formula & symmetry & system & method & atomic volume [Å³ per atom] & experimental value \\
\hline
titanium triselenide & Cmcm & -1.2% biaxial strain in the (010) plane & rev-vdW-DF2 & 21.1 & - \\
Pb$_4$SSe$_2$Te & P2/m & - & GFN1-xTB (tight binding) & 26.3 & - \\
Al$_4$GaN$_5$ & I-4 & +1% uniaxial strain along [110] & PBEsol & 10.7 & - \\
Cs2K2CdAsP & R-3m & R-3m order with 0% unlike pairs & PET-OMAD-S (machine-learned potential) & 40.5 & - \\
Sn$_2$Ru$_2$Sr & I4/mmm & - & MS2 & 22.5 & - \\
NbKS$_3$ & Pm-3m & - & PET-OMat-S (machine-learned potential) & 23.4 & - \\
Dy3Ag3Si2Ge & P-62m & - & PBEsol & 19.7 & - \\
gold & Cmcm & - & BEEF-vdW & 18.7 & Au (Fm-3m): volume = 16.96 Å³/atom (diffraction) \\
AlInO$_3$ & R3c & - & MACE-MPA-0+D3(BJ) (machine-learned potential) & 10.3 & - \\
C26H8Br2F14N2O4 & P-1 & at 2 GPa & HSE06+D3 & 10.4 & C26H8Br2F14N2O4 (P-1) at ambient pressure: volume = 11.57 Å³/atom (100 K, diffraction) \\
Ta$_4$Sn$_4$TeSe$_3$ & I4mm & -2% biaxial strain in the (001) plane & rVV10 & 23.6 & - \\
Cu$_6$IrNi & P4/mmm & - & PBEsol & 11.6 & - \\